Task: estimate the GGA-PBEsol result for ZnCo<sub>2</sub>Nb (#225).
Answer: volume 12.5 Å³ per atom

Q: What does GGA-PBEsol give for Hf<sub>3</sub>GeO<sub>8</sub> (#215)?
A: The volume is 10.5 Å³ per atom.

Task: estimate the r²SCAN result for InTlRbCsO<sub>4</sub> (#10).
Answer: volume 16.9 Å³ per atom

Q: What does GGA-PBEsol give for Ni<sub>2</sub>RuCo<sub>3</sub>Sc<sub>6</sub> (#107)?
A: The net magnetic moment is 0.05 μB per atom.

Task: estimate the PET-MAD-S 1.6 (machine-learned potential) result for SnCuPdSc (#216).
Answer: bulk modulus 109 GPa

Task: estimate the LDA (VWN) result for CuPt-type In<sub>0.5</sub>Ga<sub>0.5</sub>P.
Answer: theoretical band gap 0.49 eV
Experiment gives it a band gap of 1.85 eV (CuPt-ordered, 298 K, ordered alloy, smallest gap observed).

Q: What does PET-OMat-S+D3(BJ) (machine-learned potential) give for antimony trisulfide (Sb<sub>2</sub>S<sub>3</sub>) (#14) (remark: doubtful: it relaxed to a cell whose proportions differ from the given one's by over 8%)?
A: The volume is 23.8 Å³ per atom.
As measured, Sb2S3 (Pnma) has a volume of 24.38 Å³/atom (293 K, diffraction).

Task: estimate the rVV10 result for Nb<sub>2</sub>PdS<sub>4</sub>Se<sub>2</sub> (#12).
Answer: density of states within about 0.4 eV of the Fermi level 0.187 states/eV per atom and highest zone-centre vibration of the computed cell 357.1 cm⁻¹